Calculated properties

Calculations on SnAg2SrS3Se (P1) (-1.5% [010] uniaxial strain) with HSE yield a computed smallest direct gap of 1.859 eV, an energy relative to the unstrained cell of 0.582 meV/atom and a uniaxial stress, positive in tension of -0.443 GPa.

Calculations on CuNb4Te8 (F-43m) with r²SCAN yield a computed band gap of 0.00 eV.

With GGA-PBEsol, we obtain for In2O3 (C2/m) a volume of 12.3 Å³ per atom. Experiment gives In2O3 (R-3c) a volume of 12.61 Å³/atom (diffraction).

Calculations on Al2Ir2FeMnHf2 (P-4m2) with r2SCAN+rVV10 (remark: doubtful; without LO-TO splitting) yield a top optical phonon of 318 cm⁻¹.